Simulation summary

We ran DFT-r2SCAN on TaNb2Mo2W6 (Cm) (-3% biaxial strain in the (100) plane) and found that its volume per atom is 15.8 Å³ per atom.

Measurements on C14H12Br4 (P-1) find a volume of 12.28 Å³/atom (100 K, diffraction). We ran SevenNet-0+D3(BJ) (machine-learned potential) on C14H12Br4 (P-1) and found that its volume per atom is 12.0 Å³ per atom.